RbMg₄As₃ (No. 123) | r²SCAN | atomic volume: 26.2 Å³ per atom
GeTl₂S₄ (No. 12) | PET-MAD-S 1.6 (machine-learned potential) | atomic volume: 23.5 Å³ per atom
YZnAl (No. 194), -1.2% biaxial strain in the (0001) plane | SG4 | atomic volume: 19.9 Å³ per atom
ordered InP₀.₂₅Sb₀.₇₅ (No. 121) | AM05 | atomic volume: 32.8 Å³ per atom
SrPbPI (No. 25) | LDA | atomic volume: 40.8 Å³ per atom
Cu₇Ag (No. 225) | LDA+SOC | atomic volume: 11.6 Å³ per atom
Kr (P63/mmc) | LDA | atomic volume: 37.6 Å³ per atom
Mo2Co3Si4 (Imm2) | PBEsol | atomic volume: 13.4 Å³ per atom
C₁₀H₈Br₂Fe (No. 4) | PET-OMat-S+D3(BJ) (machine-learned potential) | atomic volume: 11.3 Å³ per atom [lab value: volume = 11.53 Å³/atom (100 K, diffraction)]
Ba₃Nb₂TiO₉ (No. 164), at 5 GPa | PET-OMAD-S (machine-learned potential) | atomic volume: 12.9 Å³ per atom
Ti₂FeIr₂PdZnGa (No. 24) | SevenNet-l3i5 (machine-learned potential) (remark: doubtful: it relaxed to a cell whose proportions differ from the given one's by over 8%) | atomic volume: 14.2 Å³ per atom
PdAl₆ (No. 123) | HSE12s+SOC | atomic volume: 16.8 Å³ per atom
TaSe₂ (No. 14) | PBEsol | atomic volume: 21.9 Å³ per atom [lab value: TaSe2 (P63/mmc): volume = 21.75 Å³/atom (diffraction)]
InZrN2 (P4/mmm) | rMS-RPBEl | atomic volume: 12.8 Å³ per atom
CoPt₆Ni₅ (No. 65) | PET-OMat-S (machine-learned potential) | atomic volume: 13.3 Å³ per atom
LuSi₂ (No. 141) | r²SCAN | atomic volume: 18.2 Å³ per atom [lab value: LuSi2 (P6/mmm): volume = 16.31 Å³/atom (diffraction)]